Computed values

[mBJ] O6 Si1 Sn1 Zn2 (space group R3), -2.4% biaxial strain in the (0001) plane: electron effective mass = 0.37 electron masses
[PBEsol] Nb1 O6 Pb2 Ti1 (space group P4/mmm), +3% shear strain between [100] and [001]: mean distance to the nearest neighbour = 2.125 Å, shortest distance from Nb to its first shell of neighbours = 1.991 Å, longest distance from Nb to its first shell of neighbours = 2.004 Å
[PBEsol] 4H-Ge, +1.12% shear strain between [1-100] and [0001]: mean distance to the nearest neighbour = 2.457 Å, shortest distance from Ge to its first shell of neighbours = 2.455 Å, longest distance from Ge to its first shell of neighbours = 2.479 Å
[RPBE] C1 Ti1 (space group P63/mmc): volume = 12 Å³ per atom; vs observed: C1 Ti1 (Fm-3m): volume = 10.13 Å³/atom (diffraction)
[MACE-MPA-0 (machine-learned potential)] Sc2InN3 (space group P-3m1), +2.4% shear strain between [0001] and [1-100]: energy relative to the unstrained cell = 2.239 meV/atom, shear stress = 2.492 GPa
[PBEsol] Cu1 La1 O1 S1 (space group P4/nmm): theoretical smallest direct gap = 1.573 eV; vs observed: band gap = 3.14 eV (tetragonal, direct)
[vdW-DF-cx] FeNiP2S6 (space group C2): volume = 18 Å³ per atom
[HSE06@PBE] Hg1 In2 S4 (space group I-4), at 2 GPa: theoretical smallest direct gap = 1.954 eV; vs observed: Hg1 In2 S4 (Fd-3m) at ambient pressure: smallest direct gap = 1.75 eV (optical reflection)
[WC] Fe3 Ge1 Mn6 Si2 (space group P-3m1), -0.75% biaxial strain in the (0001) plane: density of states within about 0.4 eV of the Fermi level = 0.923 states/eV per atom, spin polarisation near the Fermi level = 18.89 %, largest spin moment on one atom = 2.081 μB
[PET-MAD-S 1.6 (machine-learned potential)] Cd5S4Se (space group R3m): formation energy = -0.8 eV per atom
[rVV10] Bi2 Se2 Sn1 Te2, isolated sheet: mean distance to the nearest neighbour = 3.023 Å, height between the outermost atoms = 11.39 Å, lattice constant a = 4.324 Å, mean distance from the Bi site to its 6 nearest neighbours = 3.114 Å
[r²SCAN] Eu6CdIn (space group P-6m2): theoretical band gap = 0.0 eV